LiMg4V3O12 (I-42d): calculated and measured properties

Volume: calculated: r²SCAN 11.08 Å³/atom; HSE 11.08 Å³/atom | experiment: 11.17 Å³/atom (diffraction)